Compound; Space group; System; Functional; Remark; Result; experiment
ilmenite-type calcium tin oxide; -; -; MACE-MPA-0 (machine-learned potential); -; "elastic modulus C44 52.20 GPa; Hill-averaged Poisson ratio 0.303; polycrystalline longitudinal sound velocity 6.290 km s⁻¹; speed of sound (shear waves, polycrystal) 3.346 km s⁻¹; Debye temperature (elastic) 463.4 K"; "CaSnO3 (orthorhombic, Pnma): longitudinal speed of sound = 6.97 km/s (polycrystal); CaSnO3 (perovskite structure, Pnma): transverse speed of sound = 3.87 km/s (polycrystal)"
Ti3VPt2Si3; P3m1, trigonal; -; MACE-MPA-0 (machine-learned potential); without LO-TO splitting; highest-frequency Γ mode without LO–TO splitting 302 cm^-1; -
SnGa4S7; Pc, monoclinic; +1% (001) biaxial strain; r2SCAN; -; "harmonic average of the effective mass of holes over crystal directions 1.574 mₑ; strain energy per atom 0.964 meV per atom; average in-plane normal stress (+ tensile, − compressive) 0.825 GPa"; -
PdS2O5; C2/c; -1.2% biaxial strain in the (010) plane; GW (G₀W₀@PBEsol); -; calculated E_g 2.34 eV; -
ScAl2CNO; R-3m, rhombohedral; -; HSE06; -; calculated minimum direct band gap 1.933 eV; -
Lu6ZnAl5; Cmmm, orthorhombic; -; PBEsol; -; ΔE_f -0.38 eV per atom; -
LuCoGaO4; Cm, monoclinic; P = 12 GPa; r2SCAN; -; "cell parameter a 5.757 angstrom; lattice constant b 3.319 angstrom; cell length c 8.445 angstrom; density 7.776 g/cc; mean distance to the closest neighbouring atom 1.942 angstrom; distance from cobalt to the closest atom in its first coordination shell 1.931 angstrom"; -
SnAlF5; Immm; -; optB88-vdW; -; calculated E_g 3.83 eV; -
Nb2Ni; P4/nmm, tetragonal; lattice fixed to that of Nb2Pd; optPBE-vdW; -; N(E) within ~0.2 eV of E_F 1.075 states/eV per atom; -
Hf2InTe4; P2/m; +3% uniaxial strain along [010]; r2SCAN; -; "longest In bond length in the first coordination shell 3.458 angstrom; mean transverse strain ε_trans -0.706 %"; -
ZrTaMo6; Amm2, orthorhombic; -; HSEsol; -; calculated E_g 0.00 eV; -
ordered InP0.2As0.8; Imm2, orthorhombic; +2.25% (100) biaxial strain; PET-OMat-S (machine-learned potential); -; "strain energy per atom 9.246 meV per atom; average in-plane normal stress (+ tensile, − compressive) 2.194 GPa"; -
TiTaNiGa5; P4/mmm, tetragonal; lattice fixed to that of TiTaNiAl5; PBEsol+DMFT; -; "largest local d moment surviving at long times in the paramagnet 0.301 Bohr magnetons; largest equal-time local magnetic moment of any d shell 1.663 Bohr magnetons; effective mass enhancement 1.431"; -
CrPt9Au2; P4/mmm, tetragonal; lattice fixed to that of CrPt9Cu2; MS1; -; "N(E) within ~0.4 eV of E_F 0.932 states/eV per atom; DOS spin polarization near E_F 10.63 %; maximum local spin moment 2.487 Bohr magnetons"; -
PbReF6; R-3m; -; HSE06; -; magnetization M 0.38 Bohr magnetons per atom; -
PbCd2SnSe4; Pmmm, orthorhombic; -; PBEsol; -; volume 24.8 Å3/atom; -
In2GaAl2N5; I-4m2, tetragonal; -; r2SCAN; -; calculated E_g 1.37 eV; -
Fe4Co2PdNi3; Amm2, orthorhombic; -; PET-OMat-S (machine-learned potential); -; volume 11.7 Å3/atom; -
C6HCl2N3O6; C2, monoclinic; P = 1.5 GPa; rVV10; doubtful; harmonic average of the effective mass of holes over crystal directions 4.359 mₑ; -
Au2In2Sb; P-3m1, trigonal; +2% (0001) biaxial strain; r2SCAN; -; volume 24.4 Å3/atom; -
Hf2WV2Se10; P-3m1, trigonal; -; rVV10; without LO-TO splitting; highest-frequency Γ mode without LO–TO splitting 267 cm^-1; -
In2Al5P3As4; R3m, rhombohedral; P = 1 GPa; EV93; -; calculated minimum direct band gap 1.602 eV; -
Al4CO4; Cmc21; +6.75% shear strain between [010] and [100]; LAK; -; m_e* 0.40 mₑ; -
Cs2Cu2ZrTe4; C222, orthorhombic; -; WC; -; m_e* 0.60 mₑ; -
Rh4Sb4SeS3; R3, rhombohedral; +3% (0001) biaxial strain, out-of-plane dimension fixed; PBEsol; -; calculated E_g 0.66 eV; -
lanthanum orthoferrite; R-3c, rhombohedral; ++−− spin pattern; HSE12s; -; maximum local spin moment 4.255 Bohr magnetons; LaFeO3 (orthorhombic perovskite, Pnma): ordered moment = 4.6 μB (for Fe)
MgHg3S2Se2; Fmm2, orthorhombic; lattice fixed to that of MgCd3S2Se2; HSE06; -; calculated minimum direct band gap 1.035 eV; -
Sc2CoIn8; P4/mmm, tetragonal; -; HSE06; -; volume 21.5 Å3/atom; -
Sn4S6SeTe; R3m, rhombohedral; +1.8% shear, axes [11-20] and [0001]; HSE06; -; "mean distance to the closest neighbouring atom 2.604 angstrom; distance from tin to the closest atom in its first coordination shell 2.564 angstrom; longest Sn bond length in the first coordination shell 2.872 angstrom"; -
CaBi2TiO6; R3; at 16 GPa; PBEsol; -; harmonic average of the effective mass of holes over crystal directions 0.895 mₑ; -
LaY2Co2B2N3; I4/mmm; -; PET-OMat-S (machine-learned potential); without LO-TO splitting; highest-frequency Γ mode without LO–TO splitting 898 cm^-1; -
Ru4CuAl5; P4/mmm, tetragonal; -1.5% axial strain in the [100] direction; PBEsol; -; volume 13.1 Å3/atom; -